Formula & Symmetry & Theory & Remark & Result & measured \\
\hline
Sn1 V3 & Cmcm, orthorhombic & DFT (r2SCAN) & - & formation energy -0.11 eV per atom & Sn1 V3 (cubic, Pm-3n): formation enthalpy = -66.9 kJ/mol (298 K) \\
bismuth(III) chloride (BiCl₃) & P6₃/m, hexagonal & time-dependent LDA & - & main peak of electron energy loss by TDDFT 19.5 eV & - \\
Br6 Li3 Sb1 & C2/m, monoclinic & r²SCAN+rVV10 & - & formation energy -1.28 eV per atom & - \\
CsF3 & R-3m & r²SCAN with independent particles and HSE06's gap, where absorption reaches 1 per μm & by direct transitions alone, 0.17 eV above the indirect gap & photon energy at which absorption reaches 1 per μm 4.23 eV & - \\
As1 Ba1 H1 Hg1 & P3m1, trigonal & hybrid DFT (HSE06) & - & formation energy -0.64 eV per atom & - \\
Mg1 Zn12 & C2/m, monoclinic & DFT (r2SCAN) & - & volume 15.1 Å³ per atom & - \\
Ir1 La1 Sn1 & P-62m, hexagonal & DFT (r2SCAN) & - & density 10.80 g/cm³; energy above competing phases -57 meV/atom; cohesive energy 5.66 eV/atom; states at Fermi level 0.70 per eV per atom & - \\
kesterite copper zinc tin sulphide & - & an independent-particle absorption spectrum (r²SCAN, shifted to HSE06's gap) & - & photon energy at which absorption reaches 1 per μm 1.36 eV; electronic permittivity by independent particles 7.78; spread of the onset of absorption between polarisations 0.07 eV; birefringence at 1550 nm 0.024; refractive index at 1550 nm 2.85; computed height of the onset of absorption above the band gap 0.05 eV & electronic permittivity = 7.2 (room-temperature ellipsometry), refractive index = 1.912 (at 193.7 nm, 300 K, spectroscopic ellipsometry) \\